{"formula": "cubic Ba2ZrSnO6", "sg": "Fm-3m, No. 225", "xc": "HSE", "calculated band gap [eV]": 6.2, "measured": "BaZr0.5Sn0.5O3 (alloy, Pm-3m): band gap 4.2 eV (UV-vis diffuse reflectance at room temperature)"}
{"formula": "thenardite (Na2SO4)", "xc": "mBJ", "calculated band gap [eV]": 9.4}
{"formula": "YSc2N3", "sg": "P-3m1", "xc": "DFT-LDA", "calculated band gap [eV]": 0.0}
{"formula": "Sc2AlGaSiO8", "sg": "Cm", "xc": "PBEsol0", "calculated band gap [eV]": 6.1}